DFT results

[r²SCAN+rVV10, from the Fermi surface] BiNb6S8 (P-3): directionally averaged Drude plasma energy = 2.24 eV
[r²SCAN+rVV10, from the Fermi surface] CsP2 (P21/m): directionally averaged Drude plasma energy = 1.89 eV
[r2SCAN] CaB8O6 (P-3): magnetic moment per atom = 0.00 μB per atom
[r²SCAN+rVV10] NaLiSi2C4 (P3m1): heat of formation = 0.32 eV per atom
[r2SCAN] NaBrF4 (sodium tetrafluorobromate) (I4/mcm): ρ_calc = 3.50 g/cm^3, decomposition energy ΔEd (compound minus competing phases) = -80 meV per atom, cohesive energy = 2.66 eV per atom
[r²SCAN+rVV10] BaGeSiF (P4/nmm): optical transmission window width above the lowest-energy plasmon = 0.00 eV, width of the hyperbolic energy window = 0.70 eV, chroma C* = 12, lightness index L* = 68, colour coordinate a* = 4, b* = 11
[r²SCAN+D4] Se2S2Cl2 (C2/c): heat of formation = -0.11 eV per atom
[r²SCAN+rVV10] β-magnesium chloride: cell volume per atom = 22.1 Å3/atom; vs observed: volume 22.68 Å³/atom (diffraction)
[r2SCAN] Zn(CN)2 (zinc cyanide) (P-43m): highest piezoelectric coupling k² for thickness-longitudinal vibration = 0.0 %, largest d33 over all crystal orientations = 1.4 pC/N, e33,max = 0.02 C m⁻², highest longitudinal piezoelectric g constant = 54.4 mV m/N, hydrostatic piezoelectric coefficient dh = 0.0 pC/N, maximum shear piezoelectric coefficient = 2.5 pC/N
[PBEsol] Ca3Sc4Al5 (P4/mmm): frequency of the softest optical mode at the Brillouin-zone center = 59 cm^-1, highest Γ-point phonon frequency without LO–TO splitting = 281 cm^-1, in-phase vibration frequency of Ca and its periodic replicas = 119 cm^-1
[r2SCAN] NaCaAs (F-43m): heat of formation = -1.05 eV per atom
[r2SCAN] Sc3P (Pnma): ρ_calc = 3.34 g/cm^3, decomposition energy ΔEd (compound minus competing phases) = -2 meV per atom, cohesive energy = 4.76 eV per atom, density of states at the Fermi energy = 0.53 per eV per atom
[r2SCAN] CaMgAl4 (F-43m): solar absorptance of a flat surface = 25 %, plasmonic quality factor −ε1/ε2 at 300 nm = 1.58, reflectivity R(λ = 300 nm) = 72 %, light transmittance τv of a layer of thickness 10 nm under daylight illumination = 15 %, polarised reflectance contrast ΔR at 300 nm = 0 points
[r²SCAN+rVV10] Cs3PdH4F (P4/mmm): heat of formation = -0.92 eV per atom
[r2SCAN] NaTaWB6 (R3m), element: Na: binding energy Eb of the least strongly bound sodium atom = -0.02 eV, Na extraction potential at the weakest-binding occupied site = -0.02 V, decrease in cell volume on removing the least strongly bound Na atom = 5.3 Å^3, ΔM_tot of the cell on removal of one Na atom = 0.00 Bohr magnetons
[r2SCAN] NbSe4 (Pccm): cell volume per atom = 30.4 Å3/atom